First-principles data

Compound & Space group & Case & Functional & Remark & Result & measured \\
\hline
amorphous HfO$_{2}$ surface bearing 6.7 OH groups per nm² & - & H2 adsorbed on a full inhibitor layer of 3-hexyne (bound by hexyne + H* → C6H11*; 2.5 per nm²), cell footprint 1.19 nm² & optB88-vdW//r2SCAN+rVV10 & r2SCAN+rVV10 missed its lab check on layers' densities and losses; one patch of a glass that a learned potential made & ΔE$_{ads}$ for the molecularly adsorbed state (negative = stable) -0.11 eV & - \\
low-density a-InGaZnO$_{4}$ (ρ = 4.75 g/cm³) & - & O atom (bonded to 3 In and 1 Ga; 3.56 Å from the defect) at interstitial H (charge +1; as a hydroxyl; nearest metals In at 2.8 Å, In at 2.8 Å, Ga at 2.8 Å, In at 2.9 Å and Ga at 2.9 Å) & r2SCAN & such values missed their lab check; a learned potential made the glass & C_Q(¹⁷O) -0.65 MHz; quadrupole asymmetry parameter η 0.80 & - \\
Ce-doped orthorhombic Pbcn Hf$_{0.25}$Zr$_{0.75}$O$_{2}$ with 3.12% of cation sites doped & - & stress-free, Zr$_{24}$Hf$_{7}$CeO$_{64}$ SQS supercell, one configuration & r2SCAN+rVV10 & - & pseudocubic lattice parameter, shortest axis 5.017 Å; intermediate pseudocubic lattice parameter 5.195 Å; largest pseudocubic lattice parameter 5.637 Å & - \\
CH2CC adsorbed on Cu(111) & - & - & rev-vdW-DF2 & this method missed its lab check & ΔE$_{f}$ [CH$_{4}$(g)/H$_{2}$(g) reference] 5.03 eV & - \\
the gas-phase reaction Pt(hfac)2 → Pt(hfac) + hfac & - & hfac: hexafluoroacetylacetonato & a collision-limit estimate on r2SCAN-D4//PBE0-D3(BJ) & not checked against measurements & log10 of an upper bound on the high-pressure rate constant in s⁻¹ at 200 °C -31.5; log10 of an upper bound on the high-pressure rate constant in s⁻¹ at 300 °C -21.9; log10 of an upper bound on the high-pressure rate constant in s⁻¹ at 400 °C -15.2 & - \\
amorphous multicomponent oxide with In, Ga and Zn cations in a mole ratio of 10:1:1 & - & O atom (bonded to 4 In; 2.97 Å from the defect) at interstitial H (charge -1; as a hydroxyl; nearest metals Zn at 2.5 Å, In at 2.6 Å, In at 2.7 Å, In at 3.4 Å and In at 3.6 Å) & LAK on r2SCAN geometries & such values missed their lab check; a learned potential made the glass; it may ionize in a larger cell; metals trap two of the electrons, and in HSE06 such forms are almost never as stable as charge +1; includes a lasting rearrangement of the glass & C_Q(¹⁷O) -2.20 MHz & - \\
TaB & Cmcm & axes c < a < b & PBEsol & - & lattice parameter along the a axis 3.264 Å; b 8.647 Å; lattice parameter c 3.144 Å & a = 3.275, b = 8.66, c = 3.153 Å (on the paper's own axes) \\
single adsorbed ruthenium atom on (110)-oriented molybdenum strained 1.5% in biaxial tension & - & - & PBEsol & the same calculation in r2SCAN+rVV10 missed its lab check on metal adatoms & adsorption energy relative to the free atom (negative = bound) -7.240 eV & - \\
hydroxylated α-cristobalite SiO$_{2}$(101) with 4.9 single silanols per nm² & - & reaction O-SiH2I* + H2O + H2O → O-SiH2(OH)* + HI + H2O (co-reactant's ligand exchange; following O-H* + SiH2I2 → O-SiH2I* + HI; the grafted Si is bonded to one O of the surface), cell cross-section 1.63 nm² parallel to the surface & RPBE//r2SCAN+rVV10 & not checked against measurements & E$_{coads}$ of both molecules before reaction, negative = bound -0.66 eV; reaction energy ΔE, separated reactants → separated products -0.09 eV; reaction energy at the most stable site found, from separated reactants to separated products -0.34 eV; reaction energy to the adsorbed product state, referenced to the separated reactants, before desorption -0.49 eV; energy cost of releasing both volatile products from the surface into the gas phase 0.39 eV & - \\
unsupported 6-cation-layer ZrO$_{2}$ (010) slab cleaved from the monoclinic P21/c phase & - & uncovered surfaces, 2×1 periodic cell & r2SCAN+rVV10 & not checked against measurements & mean bond distance from surface O to its 2 nearest-neighbor cations 1.99 Å; ⟨q$_{Bader}$⟩ of surface O_2c -1.24 e; mean bond distance from surface O to its 4 nearest-neighbor cations 2.24 Å; ⟨q$_{Bader}$⟩ of surface O_4c -1.38 e & - \\
WSi$_{2}$ & No. 139 & randomly distributed B_Si substitutional defects, 12.2 defects per 100 lattice sites, i.e. 18% of the Si sublattice & PBEsol & - & mass density 10.2 g/cm³; volume dilatation referred to a perfect lattice of as many sites (uncertain by no less than 0.5 percentage points) -4.9 % & - \\
Ta(NH3)F4 adsorbed on N-terminated ε-TaN(10-11) & - & - & r2SCAN+rVV10//rev-vdW-DF2 & the same calculation in rev-vdW-DF2 missed its lab check & E$_{form}$ using solid Ta and HF, NH$_{3}$ and H$_{2}$ gases as references -9.30 eV & - \\